Simulation summary

Task: estimate the HSE06@PBE result for O4SiSn (space group #5) (-1% [100] uniaxial strain).
Answer: theoretical band gap 4.7 eV

Task: estimate the r2SCAN+D3(BJ) result for S3Sb2 (space group #12).
Answer: mean distance from the S site to its first shell of neighbours 2.737 Å

Task: estimate the revTPSS result for CrNaO2 (space group #12) (pressure: 4 GPa).
Answer: magnetic moment 0.0 μB/atom

Q: What does DFT-r2SCAN give for CuInNi (space group #156)?
A: The density of states within about 0.2 eV of the Fermi level is 0.481 states/eV per atom and the mean Fermi velocity is 6.079 10⁵ m/s.

Q: What does MACE-MPA-0 (machine-learned potential) give for Hf2ZrNbO8 (space group C222) (remark: without LO-TO splitting)?
A: The highest zone-center phonon is 637 cm-1.

Q: What does DFT (LDA) give for a 2D sheet of CdF2 (ε_biax = +2% in plane)?
A: The theoretical smallest direct gap is 3.722 eV.

Q: What does PET-OMat-S (machine-learned potential) give for Ge2N2O (space group #36) (+2% [010] uniaxial strain)?
A: The volume is 14 Å³/atom.
When unstrained Ge2N2O (Cmc21) is measured, the volume is 13.68 Å³/atom (diffraction).

Task: estimate the LAK result for Al3Cu2 (space group #166) (remark: doubtful: it includes the strain energy of another functional's geometry).
Answer: formation energy -0.1 eV/atom